{"formula": "K₃B₆O₁₀Br", "sg": "R3m, rhombohedral", "case": "Sr incorporated on the K sublattice, substitution level 1/6", "xc": "PET-OMat-S (machine-learned potential)", "substitutional energy [eV]": -1.01}
{"formula": "Ga2SeS", "sg": "P-3m1", "case": "sheet, 3 layers", "xc": "HSE06@PBE", "remark": "doubtful", "valence band maximum below the vacuum level [eV]": 5.89}
{"formula": "strontium yttrium oxide", "sg": "Cmcm, orthorhombic", "case": "Na incorporated on the Sr sublattice, 25% Na doping", "xc": "r2SCANh", "theoretical maximum bandgap in the neighbourhood of the Fermi energy [eV]": 4.131, "theoretical HOMO-LUMO gap [eV]": 0.000, "net spin magnetisation per cell [μB]": 1, "largest single-site spin moment (m_max) [μB]": 0.175, "experiment": "undoped SrY2O4 (Pnma): band gap = 6.1 eV (vacuum-ultraviolet reflectance)"}
{"formula": "Hf₄C₂AsSe(112̄0) surface", "sg": "P6̄m2, hexagonal", "case": "t_film = 8.5 Å", "xc": "HSEsol", "work function φ [eV]": 3.76}
{"formula": "Hf₂Nb₂Zn(110) surface", "sg": "I4/mmm, tetragonal", "case": "t_film = 9.4 Å", "xc": "r2SCAN", "work function φ [eV]": 4.50}
{"formula": "ZrNbAlC", "sg": "P3̄m1, trigonal", "xc": "r2SCAN", "density of states within about 0.4 eV of the Fermi energy [states/eV per atom]": 0.361}
{"formula": "Pd4Ni2Pt3", "sg": "Fmm2", "xc": "HSE06", "density of states within about 0.4 eV of the Fermi energy [states/eV per atom]": 0.440, "near-EF spin polarization [%]": -26.56, "largest single-site spin moment (m_max) [μB]": 1.413}
{"formula": "Pb4SnSe2Te3", "sg": "I4mm", "case": "(100) surface, 8.9 Å film", "xc": "PBEsol", "surface energy per unit area [J m⁻²]": 0.30}